First-principles data

PBE run on MgSiO3 (R32), +1.2% uniaxial strain along [1-100] finished: mean atomic volume = 9 Å^3/atom [measured: unstrained MgSiO3 (Pbca): volume = 10.43 Å³/atom (diffraction)]